Simulation summary

Mn8V3CrIr4 (Pm-3m), lattice fixed to that of Ti8V3CrIr4 / r2SCAN (remark: doubtful) / mean distance to the nearest neighbour: 2.663 Å / mean distance from the Mn site to its 8 nearest neighbours: 2.685 Å
C4H6Cl10Si4 (P-1) / HSE06+D3 / calculated smallest direct gap: 6.514 eV
SrCd2Cl6 (C2/m) / r2SCAN (remark: doubtful) / hole mass (harmonic mean over directions): 1.786 m_e
SiO2 (I4_1/amd) / r2SCAN / volume: 19.9 Å³ per atom [experiment: SiO2 (P3221): volume = 12.56 Å³/atom (diffraction)]
CaLiSb2 (I4/mmm), lattice fixed to that of CaMgSb2 / PBEsol / density of states within about 0.2 eV of the Fermi level: 0.644 states/eV per atom
MnCo2B4 (Immm), ↑↑↓↓ / HSE06 / net moment: 0.00 μB per atom
Ba2PtNiS6 (Fm-3m), pressure: 1 GPa / PET-MAD-S 1.6 (machine-learned potential) / volume: 21.1 Å³ per atom
Ta3WSi3 (R3m) / r2SCAN / density: 11.35 g/cm³ / mean distance to the nearest neighbour: 2.507 Å / lattice constant a: 3.558 Å / lattice constant c: 32.48 Å / mean distance from the Si site to its 6 nearest neighbours: 2.526 Å
3R-LaCuO2, biaxially strained by +1.6% in the (10-10) plane / HSE06 / lattice constant c: 17.31 Å / density: 5.287 g/cm³ / mean distance to the nearest neighbour: 1.977 Å / shortest distance from La to its first shell of neighbours: 2.437 Å / longest distance from La to its first shell of neighbours: 2.468 Å / strain normal to the (10-10) plane: -1.359 % [experiment: unstrained LaCuO2 (delafossite, R-3m): a = 3.833, c = 17.092 Å]
Mn4TaNbO9 (P3c1) / r2SCAN (remark: doubtful) / mean electron mass: 0.99 electron masses
Ba3Te2O9 (R-3m) / r2SCAN / elastic constant C33: 157.1 GPa / elastic constant C44: 49.47 GPa / Poisson's ratio (Hill average): 0.258 / longitudinal speed of sound in a polycrystal: 5.201 km/s / transverse speed of sound in a polycrystal: 2.971 km/s / elastic Debye temperature: 403.3 K
Fr2NaLiSe2 (P-4m2), ε_[100] = +1.5%, uniaxial / r2SCAN / onset of strong absorption (10 per μm): 3.534 eV / reflectance at 589 nm: 14.61 % / refractive index at 589 nm: 2.237 / extinction coefficient at 589 nm: 0.000 / refractive index at 193 nm: 1.581 / extinction coefficient at 193 nm: 1.267